DFT results

We ran DFT (PBE) on bcc indium(001) (9.5 Å film) and found that its work function φ is 3.82 eV. As measured, In (tetragonal, In type, I4/mmm) has a work function of 4.08 eV.

We ran DFT (PBEsol) on titanium dioxide-II(010) (No. 60) (11.2 Å film) and found that its valence band maximum below the vacuum level is 7.11 eV. Experimentally, TiO2 (anatase, I41/amd) has an ionisation energy of 7.3 eV (valence band maximum relative to vacuum).

We ran DFT-LDA on In2GaScAl2N6 (Cm) (remark: doubtful: it includes the strain energy of another functional's geometry) and found that its enthalpy of mixing ΔH_mix from the P31m end members In₂GaAl₃N₆ and In₂GaSc₃N₆ is -7.667 meV/atom.

When Ni₂Pd (No. 15) is calculated with DFT (PBEsol), the average DOS within approximately ±0.2 eV of the Fermi level is 1.620 states/eV per atom, the spin polarization P close to the Fermi level is -79.33 % and the largest on-site spin moment is 0.724 Bohr magnetons.

We ran DFT (PBE) on Cd replacing Ga (3-fold site) in Ga₂CS (No. 156) (under +2% of biaxial strain in the (0001) plane (on the ordered crystal's own axes), 12.5% Cd) and found that its a is 3.607 Å, its c-axis length is 6.312 Å, its average bond length at the dopant site (3 nearest neighbors) is 2.261 Å and its per-atom volume change ΔV/V0 is 1.980 %.

When Cu₂As(001) (No. 129) (5.9 Å film) is calculated with PET-MAD-S 1.6 (machine-learned potential), the surface energy σ is 0.70 J/m2.

When Ga₃In₂AlAs₆(101̄0) (No. 157) (6.1 Å film) is calculated with DFT (PBEsol), the surface energy σ is 0.59 J/m2.

When Al₂Ga₂P₃As (No. 160) is calculated with DFT (PBEsol), the a is 3.894 Å and the c-axis length is 38.17 Å.

We ran HSE06@PBE on CaGe2O5 (P-1) and found that its calculated Eg is 4.51 eV.

We ran PBE+D3(BJ) on an isolated sheet of coccinite (mercuric iodide) (1 layer) and found that its valence band maximum below the vacuum level is 6.11 eV.

We ran DFT (PBE) on Pb₃SSeTe(112̄0) (No. 156) (4.4 Å film) and found that its E_vac − E_CBM is 3.29 eV.

When the (11-20) surface of In2GaAlP4 (P3m1) (10.1 Å film) is calculated with DFT (PBE), the E_vac − E_CBM is 3.87 eV.

When wolframite-type indium tantalate is calculated with DFT (r2SCAN), the separation of the closest pair of atoms is 1.896 Å.

We ran WC on 6H-zinc sulfide(101̄0) (10.9 Å film) and found that its calculated minimum direct energy gap is 0.935 eV. Experiment gives bulk ZnS (6H, P63mc) a band gap of 3.84 eV.

We ran DFT (PBEsol) on AgKTe(100) (No. 129) (7.1 Å film) and found that its E_vac − E_CBM is 2.60 eV.

When SnFe₂Ge (No. 187) is calculated with vdW-DF-C09, the average DOS within approximately ±0.4 eV of the Fermi level is 0.839 states/eV per atom, the spin polarization P close to the Fermi level is -39.70 % and the largest on-site spin moment is 1.561 Bohr magnetons.

When a neutral Hf interstitial in eta-Hf₃N₂ (35-atom cell) is calculated with DFT (PBE), the average DOS within approximately ±0.4 eV of the Fermi level is 0.361 states/eV per atom.

When a neutral Sb antisite on the Te site (site 1 of 4) in SnGeSb₄Te₈ (No. 2) (28-atom cell) is calculated with optB86b-vdW, the average DOS within approximately ±0.4 eV of the Fermi level is 0.430 states/eV per atom.

We ran DFT (r2SCAN) on the (10-10) surface of wurtzite GaN (P63mc) (11.0 Å film) and found that its E_vac − E_CBM is 3.88 eV. In the lab, it shows an electron affinity of 4.06 eV ((10-10) face, scanning tunnelling spectroscopy in vacuum).

When Cu replacing Hg (next to 1 Se and 3 Te) in Hg₂SeTe (No. 160) (1 in 14) is calculated with DFT (r2SCAN), the a is 4.469 Å, the c-axis length is 21.96 Å, the average bond length at the dopant site (4 nearest neighbors) is 2.506 Å and the per-atom volume change ΔV/V0 is -2.870 %.

When scandium aluminate(112̄0) (No. 161) (7.6 Å film) is calculated with DFT (PBE), the E_vac − E_CBM is 2.94 eV.

When a sheet of MgNSe3 (R-3) (1 layer) is calculated with DFT-LDA, the valence band maximum below the vacuum level is 5.71 eV.

We ran DFT (PBE) on a neutral S-site vacancy (next to 1 Hf and 2 Sn) in Sn₃HfS₈ (No. 166) (24-atom cell, from the pure elements) and found that its formation energy is 1.12 eV.

We ran MACE-MPA-0 (machine-learned potential) on Hg replacing Al (site 1 of 2) in Al₂Ga₃InN₆ (No. 156) (1 in 6) and found that its substitutional energy is 5.86 eV.